DFT results

At the r²SCAN level, LiAu14Zn10In3 (P63/mmc, no. 194) shows a V/N of 17.0 A^3/atom. At the GGA-PBEsol level, MgAl2O4 spinel shows a V/N of 9.5 A^3/atom. In experiments on MgAl2O4 (Fd-3m), the volume is 9.42 Å³/atom (diffraction). At the r²SCAN level, In18WN20 (Pmn21, no. 31) shows a V/N of 15.8 A^3/atom. According to r²SCAN+rVV10, Pa2CCl (R-3m, no. 166) has a V/N of 18.5 A^3/atom.